Computed values

SnNb2O6 (tin niobate) (space group C2/c, #15) (-3% biaxial strain in the (001) plane) was studied in PBEsol (remark: without LO-TO splitting), where its top zone-centre optical mode equals 896 cm^-1.
Mo3Sb (space group Pm-3n, #223) was studied in WC (remark: without LO-TO splitting), where its top zone-centre optical mode equals 249 cm^-1.
ScAl4As5 (space group I-4, #82) was studied in GFN1-xTB (tight binding) (remark: without LO-TO splitting), where its top zone-centre optical mode equals 395 cm^-1.
Within rev-vdW-DF2, PbGe2Te3 (space group Cm, #8) (remark: without LO-TO splitting) is found to have a top zone-centre optical mode of 146 cm^-1.
SrMgZnGa2 (space group I-4m2, #119) was studied in MACE-MPA-0 (machine-learned potential) (remark: without LO-TO splitting), where its top zone-centre optical mode equals 211 cm^-1.
Rb2O (dirubidium oxide) (space group P4_2/mnm, #136) was studied in PET-MAD-S 1.6 (machine-learned potential) (remark: without LO-TO splitting), where its top zone-centre optical mode equals 259 cm^-1.
Within r2SCAN, MgS2 (space group Pa-3, #205) (remark: without LO-TO splitting) is found to have a top zone-centre optical mode of 501 cm^-1.
magnesium aluminium oxide spinel (space group Fd-3m, #227) (-4.5% uniaxial strain along [111]) was studied in r2SCAN (remark: without LO-TO splitting), where its top zone-centre optical mode equals 803 cm^-1. When unstrained MgAl2O4 (cubic spinel, Fd-3m) is measured, the highest zone-centre phonon is 768 cm⁻¹ (single crystal, confocal Raman).